How well do first-principles methods describe Rb5SiAs3 (Pnma)?

Volume: calculated: r²SCAN+rVV10 33.8 Å³/atom | lab: 34.55 Å³/atom (diffraction)